{"formula": "NiAs-type PtSb", "sg": "P63/mmc", "experiment": "volume = 20.10 Å³/atom (diffraction)", "xc": "r2SCAN+SOC", "V/N [Å^3/atom]": 21}
{"formula": "LuPdAl", "sg": "Pnma", "case": "-1.5% uniaxial strain along [001]", "xc": "HSE06", "V/N [Å^3/atom]": 19}
{"formula": "In₅N₃As₂", "sg": "I4/mmm, tetragonal", "xc": "r2SCAN", "formation energy from the elements [eV atom⁻¹]": 0.3}
{"formula": "W-Ru-Ag compound W₂RuAg", "sg": "Pmm2, orthorhombic", "case": "at 4 GPa", "xc": "LDA", "D(E) averaged from about 0.2 eV below to about 0.2 eV above EF [states/eV per atom]": 0.737, "⟨vF⟩ [10⁵ m/s]": 3.937}